Computed values

[PBEsol] HfTi3N4 in Cmmm, Pb substituting for Ti (site 2 of 2), 8.33% Pb: density of states within about 0.4 eV of the Fermi level = 0.415 states/eV per atom
[PET-MAD-S 1.6 (machine-learned potential)] Hf4CN3 in Pm-3m, #221, neutral hydrogen at an interstitial site (H_{i}), 32-atom supercell, referenced to the pure elements: formation energy = 1.30 eV
[rev-vdW-DF2] tin(II) oxide in Pmn2_1, #31, two-dimensional (2D) nanosheet, 2L: electron affinity = 3.25 eV [experiment: SnO (P4/nmm): electron affinity 3.8 eV (printed film about 4 nm thick, UPS)]
[RPBE] antifluorite dilithium selenide in Fm-3m, #225, (111) surface plane, 17.4 Å thin film: surface energy = 0.28 J/m2
[LDA] NbSSe in R3m, #160 (remark: doubtful: it includes the strain energy of another functional's geometry): formation energy = -1.11 eV/atom
[HSE06@PBE] AlBN2, (11-20) film, about 7 Å thick, with P for the outermost N: ionization potential = 6.06 eV
[r2SCAN] TiO2 in Pnma, (001) surface, 18.0 Å film: ionization potential = 6.88 eV [experiment: TiO2 (P42/mnm): ionisation energy 7.57 eV (single crystal, (001) face, UPS work function plus XPS valence-band edge)]
[PBEsol] ZrAlN2 in P-3m1, #164, carbon-for-nitrogen substitution (C_{N}), 5.56% C doping: density of states within about 0.4 eV of the Fermi level = 0.243 states/eV per atom
[LDA] Li8CeO6 in R-3, #148, neutral oxygen monovacancy (V_{O}), simulation box of 30 atoms (remark: doubtful): net spin moment of the cell = 0.112 μB, largest spin moment on one atom = 0.175 μB
[r2SCAN] WPt3 in I4/mmm, #139, (100) surface plane, 3.9 Å thin film: work function = 5.58 eV
[PBE] TaW2 in Fmmm, #69, (010) surface plane, 6.9 Å thin film: density of states within about 0.2 eV of the Fermi level = 0.928 states/eV per atom
[r²SCAN+D4] Al2InGa3Sb6 in Cm, #8, neutral indium antisite on the antimony site (In_{Sb}) (site 3 of 4), 36-atom supercell, referenced to the pure elements (remark: doubtful: it includes the strain energy of another functional's geometry): formation energy = 1.81 eV
[r²SCAN+D3(BJ)-ATM] rock-salt HfN in Fm-3m: volume = 11.5 Å³/atom [experiment: volume 11.53 Å³/atom (diffraction)]
[PBEsol] α-elemental magnesium: density of states within about 0.4 eV of the Fermi level = 0.395 states/eV per atom
[PBEsol] La2CuSi3 in P-6m2, #187: lattice constant a = 4.105 Å, lattice constant c = 8.514 Å
[TPSS] r-boron nitride, two-dimensional (2D) nanosheet, 3L: electron effective mass = 0.49 m_e
[PBE] AlBAs2 in C2/m, #12, (110) surface plane, 10.5 Å thin film: calculated band gap = 0.00 eV
[PBEsol] ordered BaSi0.75Ge0.25O3 in P1, #1: volume = 16.1 Å³/atom
[PBE] rock-salt titanium(III) nitride in Fm-3m, #225, (001) surface plane, 17.0 Å thin film: work function = 2.94 eV [experiment: TiN (Fm-3m): work function 3.9 eV (device electrode)]
[PBE+D3(BJ)] NbW3Se3STe4 in Pm, #6: mean distance from Se to its 3 nearest neighbours = 2.564 Å, mean distance from S to its 3 nearest neighbours = 2.423 Å
[PBEsol] Mo2RuN3 in Cc, #9, neutral nitrogen monovacancy (V_{N}) (next to 5 Mo and 1 Ru), simulation box of 36 atoms: density of states within about 0.4 eV of the Fermi level = 0.528 states/eV per atom
[PBE+D3(BJ)] ordered As2SSeBr0.5Cl1.5 in Pm, #6: electron effective mass = 0.39 m_e
[PBEsol] B1 zirconium(III) nitride, neutral nitrogen monovacancy (V_{N}), simulation box of 54 atoms: mean outward shift of the defect site's first shell of neighbours = 0.060 Å, largest shift of a host atom = 0.060 Å
[PBEsol+D3(BJ)] BiSbTe3 in R3m, #160, two-dimensional (2D) nanosheet, 3L (remark: doubtful: it includes the strain energy of another functional's geometry): cleavage energy = 0.74 J/m2
[PBE] Li7Au2N3 in R-3m, #166: formation energy = -0.34 eV/atom
[LDA] MgFe2O3 in I4/mmm, #139, (001) surface plane, 6.4 Å thin film: magnetic moment = 1.33 μB/atom
[PBEsol] SrCuSb in P6_3/mmc, #194 (remark: doubtful): density of states within about 0.4 eV of the Fermi level = 0.096 states/eV per atom
[LDA] ordered HgSe0.8Te0.2 in I-4m2, #119, (100) surface plane, 8.8 Å thin film: electron affinity = 4.77 eV
[AM05+U] VNbO4 in Pmn2_1, #31: magnetic moment = 0.31 μB/atom
[SevenNet-0 (machine-learned potential)] MgCd2Se3 in P2_1, #4, copper-for-magnesium substitution (Cu_{Mg}), 1-in-4 replacement: substitution energy = 2.43 eV
[SevenNet-l3i5 (machine-learned potential)] CaCuP in P6_3/mmc, #194, mercury-for-copper substitution (Hg_{Cu}), 1-in-8 replacement: substitution energy = 1.17 eV
[PBEsol] InGa5As6 in Pmm2, #25, neutral arsenic monovacancy (V_{As}) (site 3 of 4), simulation box of 24 atoms: mean outward shift of the defect site's first shell of neighbours = -0.246 Å, largest shift of a host atom = 0.947 Å